First-principles data

Ba₂SiS₃F₂ (Pnma, No. 62); hybrid DFT (HSE06); calculated minimum direct energy gap: 4.58 eV
InH₂F₅ (P2₁/m, No. 11); HSE06+D3; calculated minimum direct energy gap: 7.16 eV; calculated band gap including spin-orbit coupling: 7.15 eV; ρ: 3.40 g cm⁻³; ΔE vs. competing phases: 36 meV/atom
Tl2TiO3 (P-1); HSEsol; calculated minimum direct energy gap: 2.28 eV; calculated band gap including spin-orbit coupling: 2.13 eV; ρ: 7.45 g cm⁻³; ΔE vs. competing phases: 31 meV/atom
ReLa₂O₄Cl₂ (Cmmm, No. 65); hybrid DFT (HSE06); calculated minimum direct energy gap: 2.12 eV
orthorhombic Ag₂SO₄ (Fddd, No. 70); hybrid DFT (HSE06); calculated minimum direct energy gap: 3.29 eV
sodium zinc gallium sulfide (NaZn₃GaS₅) (P2₁3, No. 198); hybrid DFT (HSE06); calculated minimum direct energy gap: 3.33 eV
AgCuReCl6 (R-3); hybrid DFT (HSE06); calculated minimum direct energy gap: 2.33 eV; calculated band gap including spin-orbit coupling: 2.15 eV
InP3N6 (I-42d); hybrid DFT (HSE06); calculated minimum direct energy gap: 4.62 eV; calculated band gap including spin-orbit coupling: 4.53 eV
BeSiSb2 (I-42d); hybrid DFT (HSE06); calculated minimum direct energy gap: 1.33 eV; ρ: 4.79 g cm⁻³
iridium tantalum oxide (IrTaO₄) (C2/c, No. 15); hybrid DFT (HSE06); calculated minimum direct energy gap: 2.27 eV; calculated band gap including spin-orbit coupling: 2.15 eV; ρ: 10.72 g cm⁻³; ΔE vs. competing phases: 48 meV/atom
Nb₃Mg₂Pb₄SbO₂₀ (Cm, No. 8); hybrid DFT (HSE06); calculated minimum direct energy gap: 1.36 eV; calculated band gap including spin-orbit coupling: 1.40 eV
aluminum chromium oxide (Al₂Cr₃O₁₂) (R3̄, No. 148); r²SCANh; calculated minimum direct energy gap: 3.53 eV; ρ: 2.84 g cm⁻³; ΔE vs. competing phases: 21 meV/atom
YIF₂ (P3̄m1, No. 164); hybrid DFT (HSE06); calculated minimum direct energy gap: 3.71 eV
Al₃ZnCu₂PS₅ (P4̄, No. 81); HSEsol; calculated minimum direct energy gap: 2.70 eV; ρ: 3.44 g cm⁻³; ΔE vs. competing phases: 7 meV/atom
yttrium molybdenum oxide (Y₂Mo₃O₁₂) (C2/c, No. 15); hybrid DFT (HSE06); calculated minimum direct energy gap: 4.68 eV
Ag₂SrGeS₄ (Ama2, No. 40); HSE06+D3; calculated minimum direct energy gap: 2.21 eV; calculated band gap including spin-orbit coupling: 2.09 eV; ρ: 4.93 g cm⁻³; ΔE vs. competing phases: -29 meV/atom [lab value: Ag2SrGeS4 (tetragonal): band gap 1.73 eV; Ag2SrGeS4 (tetragonal, I-42m): density 4.688 g/cm³ (calculated from X-ray cell)]
rhodium molybdenum oxide (Rh₂Mo₃O₁₂) (R3̄, No. 148); hybrid DFT (HSE06); calculated minimum direct energy gap: 3.12 eV
ThHf2N4 (Pnma); hybrid DFT (HSE06); calculated minimum direct energy gap: 1.05 eV; calculated band gap including spin-orbit coupling: 1.04 eV
cesium lithium silicide (Cs₃LiSi₄) (Pnma, No. 62); hybrid DFT (HSE06); calculated minimum direct energy gap: 1.89 eV; calculated band gap including spin-orbit coupling: 1.87 eV
lutetium iridium oxide (Lu₁₅IrO₂₄) (C2, No. 5); hybrid DFT (HSE06); calculated minimum direct energy gap: 3.38 eV; calculated band gap including spin-orbit coupling: 3.15 eV
AlLaCaSiN₄ (I4̄, No. 82); hybrid DFT (HSE06); calculated minimum direct energy gap: 4.22 eV; calculated band gap including spin-orbit coupling: 4.11 eV; ρ: 4.66 g cm⁻³; ΔE vs. competing phases: 102 meV/atom
strontium iridium oxide (Sr₃Ir₂O₇) (P2/c, No. 13); hybrid DFT (HSE06); calculated minimum direct energy gap: 1.34 eV [lab value: Sr3Ir2O7 (I4/mmm): smallest direct gap 0.3 eV (single crystal, 10 K, optical conductivity from ab-plane reflectivity)]
CsNO₂ (P3₁21, No. 152); hybrid DFT (HSE06); calculated minimum direct energy gap: 4.54 eV; calculated band gap including spin-orbit coupling: 4.52 eV
Mg₃C₄H₄Cl₆ (P1̄, No. 2); hybrid DFT (HSE06); calculated minimum direct energy gap: 3.26 eV